DFT results

Ca4AsPO (space group I4mm, #107), 1 + 1 superlattice | PBEsol | volume 21.7 Å³ per atom
CuPt-ordered InGaSb2 (space group R3m) | r2SCAN | volume 32.1 Å³ per atom
MgGeAsP (space group P-4, #81), 2 + 2 superlattice | r2SCAN | volume 23.3 Å³ per atom
W-Ti-Ru-Ir compound W2TiRuIr4 (space group Pmm2, #25), 1 + 1 superlattice | PET-MAD-S 1.6 (machine-learned potential) | volume 14.7 Å³ per atom
InGaAs2 (indium gallium arsenide) (space group Pmc2_1, #26) | PBEsol | volume 25.3 Å³ per atom
Pd2Fe2CoPtNi2 (space group Pmmm), 1 + 1 superlattice | MACE-MPA-0 (machine-learned potential) | volume 13.1 Å³ per atom
Mn-Co-Pt-Ni compound MnCoPt3Ni3 (space group Pmmm, #47), 2 + 2 superlattice | PET-OMat-S (machine-learned potential) | volume 13.0 Å³ per atom
gallium monoarsenide | r2SCAN | volume 22.9 Å³ per atom; vs expt.: volume 22.59 Å³/atom (diffraction)
Mg3Sb2As4 (space group P-43m) | rVV10 | volume 29.3 Å³ per atom
Nb-Ru-Al compound NbRu2Al (space group P4/mmm, #123) | PBE | volume 14.8 Å³ per atom; vs expt.: NbRu2Al (Fm-3m): volume 14.43 Å³/atom (diffraction)
Zn4TeSeS2 (space group P-4m2, #115), 1 + 1 superlattice | PET-OMAD-S+D3(BJ) (machine-learned potential) | volume 21.3 Å³ per atom
MoWS2Te2 (space group P3m1), 1 + 1 superlattice | PET-MAD-S 1.6+D3(BJ) (machine-learned potential) | volume 21.1 Å³ per atom
LaYLuAlO6 (space group R3, #146), 1 + 1 superlattice | SevenNet-0 (machine-learned potential) | volume 13.6 Å³ per atom
Mo4S4Se3Te (space group Pm, #6) | rev-vdW-DF2 | volume 19.7 Å³ per atom
NbMoTiVSi4 (space group Pmm2, #25), 2 + 2 superlattice | PBEsol | volume 14.4 Å³ per atom
MgLaScO4 (magnesium lanthanum scandium oxide) (space group P4/nmm, #129), 2 + 2 superlattice | r2SCAN | volume 12.2 Å³ per atom
Cd2STe (space group P3m1, #156) | PBE | volume 31.0 Å³ per atom
Al2AsP (space group R3m, #160) | LDA | volume 21.3 Å³ per atom
CsCl-type muriate of potash | PBE | volume 27.8 Å³ per atom; vs expt.: KCl (Fm-3m): volume 30.94 Å³/atom (diffraction)
NbMoSSeTe2 (space group P3m1, #156), 1 + 1 superlattice | rev-vdW-DF2 | volume 22.7 Å³ per atom
Hf2ZrTiO8 (hafnium zirconium titanium oxide) (space group P-4m2, #115), 2 + 2 superlattice | PBEsol | volume 10.6 Å³ per atom
Ti2MoWSe2S2 (space group P3m1, #156), 2 + 2 superlattice | PBE | volume 15.7 Å³ per atom
CoNi3Si8 (cobalt nickel silicide) (space group C2/m, #12) | LDA | volume 12.6 Å³ per atom
PdNiGe2 (palladium nickel germanide) (space group Pmc2_1, #26) | PET-OMat-S (machine-learned potential) | volume 15.1 Å³ per atom
TiVO4 (titanium vanadium oxide) (space group P-42_1m, #113), 2 + 2 superlattice | PET-OMat-S (machine-learned potential) | volume 10.5 Å³ per atom
NaCl-type caesium bromide | r2SCAN | volume 49.0 Å³ per atom
Ga2AsP (space group P-4m2) | PET-MAD-S 1.6+D3(BJ) (machine-learned potential) | volume 21.1 Å³ per atom
Pt3PdSi2Ge2 (space group P1, #1), 2 + 2 superlattice | PET-OMat-S (machine-learned potential) | volume 16.0 Å³ per atom
V2CAs MAX phase | r2SCAN | volume 11.8 Å³ per atom
MgZnSi2O6 (space group P2/m), 2 + 2 superlattice | PBE | volume 9.8 Å³ per atom
Ba2Sr2TeSe3 (space group P4/mmm, #123), 1 + 1 superlattice | PBE | volume 36.1 Å³ per atom
In2GaAlAs4 (space group P-4m2) | PBEsol | volume 25.4 Å³ per atom